Calculated properties

hexagonal V3WN4 in No. 187 | the RPA on the bulk modulus (on r²SCAN's orbitals) | RPA bulk modulus: 337 GPa
rhombohedral Zr2Re3Zn in No. 166 | the RPA on the bulk modulus (on r²SCAN's orbitals) | RPA bulk modulus: 214 GPa
PbSn3Te4 in Pm-3m | the RPA on the bulk modulus (on r²SCAN's orbitals) | RPA bulk modulus: 47 GPa
hexagonal Ti4VMoC3N3 in No. 186 | the RPA on the bulk modulus (on r²SCAN's orbitals) | RPA bulk modulus: 304 GPa
LaBiO4 in C2/c | the RPA on the bulk modulus (on r²SCAN's orbitals) | RPA bulk modulus: 124 GPa
wurtzite AlN in P63mc | the RPA on the bulk modulus (on r²SCAN's orbitals) | RPA bulk modulus: 206 GPa [experiment: bulk modulus = 208 GPa (wurtzite, powder, high-pressure XRD)]
Zr8O3N2 in C2/m | the RPA on the bulk modulus (on r²SCAN's orbitals) | RPA bulk modulus: 189 GPa
CsCl-type MgAu | the RPA on the bulk modulus (on r²SCAN's orbitals) | RPA bulk modulus: 94 GPa
Hf3TaSb4 in R3 | the RPA on the bulk modulus (on r²SCAN's orbitals) | RPA bulk modulus: 141 GPa
tetragonal BiPt2O4 in No. 88 | the RPA on the bulk modulus (on r²SCAN's orbitals) | RPA bulk modulus: 168 GPa
CoAl3 in C2/m | the RPA on the bulk modulus (on r²SCAN's orbitals) | RPA bulk modulus: 113 GPa
rhombohedral MgZn2GaN3 in No. 160 | the RPA on the bulk modulus (on r²SCAN's orbitals) | RPA bulk modulus: 156 GPa
trigonal LiZnScN2 in No. 156 | the RPA on the bulk modulus (on r²SCAN's orbitals) | RPA bulk modulus: 174 GPa
hexagonal WOs3 in No. 194 | the RPA on the bulk modulus (on r²SCAN's orbitals) | RPA bulk modulus: 378 GPa
zircon (ZrSiO4) | the RPA on the bulk modulus (on r²SCAN's orbitals) | RPA bulk modulus: 228 GPa [experiment: bulk modulus = 224.9 GPa (zircon, single crystal, 300 K, single-crystal X-ray diffraction in diamond-anvil cell)]
orthorhombic Hf3Se in No. 63 | the RPA on the bulk modulus (on r²SCAN's orbitals) | RPA bulk modulus: 129 GPa
monoclinic Sc2PdGe in No. 11 | the RPA on the bulk modulus (on r²SCAN's orbitals) | RPA bulk modulus: 104 GPa
γ-copper monoiodide in No. 216 | the RPA on the bulk modulus (on r²SCAN's orbitals) | RPA bulk modulus: 43 GPa [experiment: bulk modulus = 36.6 GPa (powder, high-pressure neutron diffraction)]
orthorhombic Ti5Co2B12 in No. 71 | the RPA on the bulk modulus (on r²SCAN's orbitals) | RPA bulk modulus: 257 GPa
rhombohedral MgCu3ZnSi in No. 160 | the RPA on the bulk modulus (on r²SCAN's orbitals) | RPA bulk modulus: 111 GPa
tetragonal AgMg2AlSe4 in No. 121 | the RPA on the bulk modulus (on r²SCAN's orbitals) | RPA bulk modulus: 56 GPa
rhombohedral YRhHgZn3 in No. 160 | the RPA on the bulk modulus (on r²SCAN's orbitals) | RPA bulk modulus: 109 GPa
TaNbO4 in I41md | the RPA on the bulk modulus (on r²SCAN's orbitals) | RPA bulk modulus: 279 GPa
tetragonal Sc2RhIr11Sn2B2 in No. 99 | the RPA on the bulk modulus (on r²SCAN's orbitals) | RPA bulk modulus: 263 GPa
tetragonal Hf4TiC5 in No. 87 | the RPA on the bulk modulus (on r²SCAN's orbitals) | RPA bulk modulus: 250 GPa
TaN in P-62m | the RPA on the bulk modulus (on r²SCAN's orbitals) | RPA bulk modulus: 328 GPa [experiment: bulk modulus = 288 GPa (powder, synchrotron X-ray diffraction in a diamond anvil cell)]
orthorhombic RuCuZn2 in No. 63 | the RPA on the bulk modulus (on r²SCAN's orbitals) | RPA bulk modulus: 152 GPa
tetragonal Zr2SnSb3 in No. 115 | the RPA on the bulk modulus (on r²SCAN's orbitals) | RPA bulk modulus: 96 GPa
cubic BaO (baria) in No. 216 | the RPA on the bulk modulus (on r²SCAN's orbitals) | RPA bulk modulus: 52 GPa [experiment: BaO (6-coordinated, Fm-3m): bulk modulus = 66.2 GPa]
tetragonal Mg4CdS5 in No. 119 | the RPA on the bulk modulus (on r²SCAN's orbitals) | RPA bulk modulus: 62 GPa
cubic ceric oxide | the RPA on the bulk modulus (on r²SCAN's orbitals) | RPA bulk modulus: 199 GPa [experiment: bulk modulus = 220 GPa (powder, high-pressure synchrotron X-ray diffraction)]
monoclinic Y2Rh3AuHg2 in No. 6 | the RPA on the bulk modulus (on r²SCAN's orbitals) | RPA bulk modulus: 138 GPa